First-principles data

compound & symmetry & case & method & remark & result & experimental value \\
\hline
Cu$_2$InO$_4$Sc & No. 12 & - & PBEsol & - & shortest distance from O to its first shell of neighbours 1.812 Å; longest distance from O to its first shell of neighbours 1.819 Å & - \\
orthorhombic BaF$_2$ & No. 62 & - & PBEsol & - & volume 17 Å³ per atom & BaF2 (Fm-3m): volume 19.86 Å³/atom (diffraction) \\
HfO$_3$Se$_3$Zr & No. 6 & - & PBE+D3(BJ) & - & density 6.273 g/cm³; mean distance to the nearest neighbour 2.095 Å; lattice constant a 5.364 Å; lattice constant b 3.317 Å; lattice constant c 8.405 Å; β of the conventional cell 101.0 ° & - \\
zinc-blende GaSb & No. 216 & - & PET-MAD-S 1.6 (machine-learned potential) & - & bulk modulus 49 GPa & bulk modulus 57 GPa (zincblende) \\
Be$_3$Cd$_3$SSe$_5$ & No. 156 & - & PBEsol & - & elastic constant C13 41.27 GPa; elastic constant C33 147.4 GPa; elastic constant C44 17.82 GPa; Poisson's ratio (Hill average) 0.331; longitudinal speed of sound in a polycrystal 4.288 km/s; transverse speed of sound in a polycrystal 2.155 km/s & - \\
HfO$_8$Si$_3$ & No. 42 & - & SevenNet-0 (machine-learned potential) & - & volume 21 Å³ per atom & - \\
BiNaO$_6$Ti$_2$ & No. 99 & - & PBE & doubtful & mean electron effective mass 1.04 electron masses & - \\
P$_2$PtZr & No. 129 & - & PBE & without LO-TO splitting & highest zone-center phonon frequency 328 cm⁻¹ & - \\
zinc-blende GaN & No. 216 & +3% biaxial strain in the (001) plane & PBEsol & - & lowest optical phonon at the zone centre (negative if imaginary) 503.5 cm⁻¹; mean electronic relative permittivity 6.224 & unstrained GaN (zinc blende, F-43m): electronic permittivity 5.35 (single crystal, 300 K) \\
CoNiSn$_2$ & No. 191 & - & PBEsol & - & formation energy -0.2 eV per atom & - \\
BiSbSe3 & R3m & - & r2SCAN+D3(BJ) & - & elastic constant C13 19.65 GPa; elastic constant C33 37.40 GPa; elastic constant C44 19.61 GPa; Poisson's ratio (Hill average) 0.243 & - \\
Ga5AlP6 & P3m1 & - & HSE06 & - & theoretical smallest direct gap 2.325 eV & - \\
Li$_2$NbO$_6$Ta & No. 5 & +3.6% uniaxial strain along [010], other dimensions held & SevenNet-l3i5+D3(BJ) (machine-learned potential) & - & energy relative to the unstrained cell 9.263 meV/atom; uniaxial stress, positive in tension 6.908 GPa & - \\
TaMoGeSi3 & Amm2 & +1.5% biaxial strain in the (001) plane & PET-OMAD-S (machine-learned potential) & - & volume 15 Å³ per atom & - \\
MoS$_8$W$_3$ & No. 187 & -4.5% biaxial strain in the (0001) plane & PBE+D3(BJ) & - & lowest optical phonon at the zone centre (negative if imaginary) 22.63 cm⁻¹; mean electronic relative permittivity 11.96; long-wavelength refractive index (mean over directions) 3.458 & - \\
In$_2$SSe & No. 160 & -0.75% biaxial strain in the (0001) plane & PET-OMAD-S+D3(BJ) (machine-learned potential) & without LO-TO splitting & highest zone-center phonon frequency 274 cm⁻¹ & - \\
AlO$_6$Sr$_2$Ta & No. 123 & on the lattice of Sr2ScTaO6 & PW91 & doubtful & hole mass (harmonic mean over directions) 1.305 m_e & - \\
BaCd$_2$P$_2$ & No. 164 & at 6 GPa & PBE+D3(BJ) & - & mean electron effective mass 0.34 electron masses & - \\
Fe3Pt2Co3 & P-4m2 & - & revPBE & - & net magnetic moment 1.8 μB per atom & - \\
Ag$_3$Au$_7$Bi$_3$Sn$_2$ & No. 156 & at 3 GPa & optB88-vdW & - & density of states within about 0.4 eV of the Fermi level 0.344 states/eV per atom & - \\
HfO$_4$Sn & No. 30 & - & PBE0@PBE & - & theoretical band gap 5.6 eV & - \\
AlAsCo$_2$La$_2$ & No. 99 & - & PBEsol & - & theoretical band gap 0.0 eV & - \\
zinc-blende AlAs & F-43m & -2% biaxial strain in the (001) plane & PET-OMat-S (machine-learned potential) & - & volume 23 Å³ per atom & unstrained AlAs (F-43m): volume 22.67 Å³/atom (diffraction) \\
CuAl5 & P4/mmm & - & PBEsol & - & density of states within about 0.2 eV of the Fermi level 0.368 states/eV per atom & - \\